Computed values

We ran PET-OMat-S+D3(BJ) (machine-learned potential) on 1T-hafnium disulphide (space group P-3m1) and found that its Hill shear modulus is 29.25 GPa, its VRH-averaged elastic modulus E is 71.31 GPa, its single-crystal elastic constant C11 is 138.9 GPa, its single-crystal elastic constant C12 is 29.75 GPa, its single-crystal elastic constant C13 is 10.30 GPa and its single-crystal elastic constant C33 is 51.62 GPa. When trigonal SnPb2Si3Ge6 (space group P31m) is calculated with GGA-PBEsol, the Hill shear modulus is 31.12 GPa, the VRH-averaged elastic modulus E is 79.11 GPa, the single-crystal elastic constant C11 is 98.68 GPa, the single-crystal elastic constant C12 is 43.51 GPa, the single-crystal elastic constant C13 is 26.37 GPa and the single-crystal elastic constant C33 is 129.4 GPa. We ran PET-OMat-S (machine-learned potential) on orthorhombic AgBiS (space group Pnma) and found that its Hill shear modulus is 6.75 GPa, its VRH-averaged elastic modulus E is 18.96 GPa, its VRH Poisson's ratio is 0.404, its speed of sound (longitudinal, polycrystalline) is 2.512 km s⁻¹, its S-wave velocity of the polycrystalline material is 1.007 km s⁻¹ and its Debye temperature ΘD from the average sound velocity is 110.5 K. We ran SevenNet-0 (machine-learned potential) on tetragonal IrPtO4 (space group P-421m) and found that its Hill shear modulus is 56.30 GPa, its VRH-averaged elastic modulus E is 156.5 GPa, its single-crystal elastic constant C11 is 244.6 GPa, its single-crystal elastic constant C12 is 209.6 GPa, its single-crystal elastic constant C13 is 220.6 GPa and its single-crystal elastic constant C33 is 422.3 GPa. We ran GGA-PBE on hexagonal CsNiCl3 (cesium nickel trichloride) (space group P63/mmc) and found that its Hill shear modulus is 6.60 GPa, its VRH-averaged elastic modulus E is 17.23 GPa, its single-crystal elastic constant C11 is 23.84 GPa, its single-crystal elastic constant C12 is 8.70 GPa, its single-crystal elastic constant C13 is 5.91 GPa and its single-crystal elastic constant C33 is 48.58 GPa. In the lab, it shows a C11 of 35.8 GPa (295 K, ultrasonic phase comparison), a C13 of 10 GPa (295 K, ultrasonic phase comparison) and a C33 of 62.5 GPa (295 K, ultrasonic phase comparison). When tetragonal Ca2Pb3SnSb2 (space group P-4m2) is calculated with PET-OMat-S (machine-learned potential), the Hill shear modulus is 11.06 GPa, the VRH-averaged elastic modulus E is 30.21 GPa, the single-crystal elastic constant C11 is 48.40 GPa, the single-crystal elastic constant C12 is 31.10 GPa, the single-crystal elastic constant C13 is 32.82 GPa and the single-crystal elastic constant C33 is 49.06 GPa. When monoclinic Bi2Sb2SeTe5 (space group Pm) is calculated with SevenNet-l3i5+D3(BJ) (machine-learned potential), the Hill shear modulus is 15.69 GPa, the VRH-averaged elastic modulus E is 41.18 GPa and the VRH Poisson's ratio is 0.312. When ScInAl2Zn2O8 (space group Pm) is calculated with SevenNet-l3i5 (machine-learned potential), the Hill shear modulus is 61.80 GPa, the VRH-averaged elastic modulus E is 164.9 GPa, the highest Gamma-point phonon wavenumber of the calculated cell is 656.0 1/cm and the InAlZnO4–ScAlZnO4 mixing energy (R3m endmembers as reference) is 7.586 meV atom⁻¹.